Computed values

## Mo2WNb2 (I4/mmm)
PBEsol results
remark: without LO-TO splitting
highest Γ-point phonon frequency: 252 cm⁻¹

## HfSiC2 (P6_3mc)
MS2 results
hole effective mass (harmonic mean over directions): 0.455 m_0

## B2NP (P-4m2)
PBEsol results
remark: doubtful
electron band mass: 0.31 m_0

## ZnAg4 (Immm)
r²SCAN results
unit cell dimension a: 2.859 angstrom
b-axis lattice constant: 4.015 angstrom
cell length c: 14.50 angstrom
volumetric mass density: 9.911 g/cm³
⟨dNN⟩: 2.825 angstrom

## CdZnHgMgTe4 (Cm)
PBEsol results
V/N: 32 Å³/atom

## NbTlO4 (Pnc2)
DD-RSH-CAM results
calculated direct band gap: 4.131 eV

## AlW3Nb2 (R-3m), on the lattice of Nb2V3Al
HSE12s results
DOS within ~0.2 eV of EF: 0.324 states/eV per atom

## NbP2 (C2/m)
PBEsol+DMFT results
maximum long-time d-shell magnetic moment in the paramagnetic phase: 0.033 Bohr magnetons
largest instantaneous d-electron local moment: 1.695 Bohr magnetons
m*/m_band: 1.044

## W3NbCN3 (P3m1)
HSE06 results
E_form: -0.3 eV atom⁻¹

## enargite (Cu3AsS4), -0.5% biaxial strain in the (100) plane
HSE12s results
calculated band-gap energy: 1.7 eV
experiment: unstrained Cu3AsS4 (Pmn21): band gap = 1.24 eV

## NbTa4VC6 (P3m1)
optB86b-vdW results
E_form: -0.6 eV atom⁻¹

## Cu2MoTi3 (P-3m1)
vdW-DF-cx results
V/N: 14 Å³/atom

## HfCuScS4 (Imma)
GAM results
remark: doubtful: it includes the strain energy of another functional's geometry
E_form: -1.1 eV atom⁻¹

## ZnCd6Se3Te4 (R3m)
SevenNet-l3i5+D3(BJ) (machine-learned potential) results
modulus of rigidity (Hill average): 11.93 GPa
E_Hill: 32.75 GPa
single-crystal elastic constant C11: 63.16 GPa
single-crystal elastic constant C12: 35.51 GPa
single-crystal elastic constant C13: 30.21 GPa
single-crystal elastic constant C33: 67.60 GPa

## Ag2FePd3 (P4/mmm)
HSE06 results
DOS within ~0.4 eV of EF: 0.308 states/eV per atom
spin polarization ratio near the Fermi energy: -29.76 %
largest local magnetic moment (spin contribution): 3.743 Bohr magnetons

## MgZn3O4 (I-42m), +0.5% uniaxial strain along [100]
rigid-ion Morse (force field) results
E_strained − E_unstrained: 0.040 meV per atom
applied uniaxial stress (σ > 0 for tension): 0.216 GPa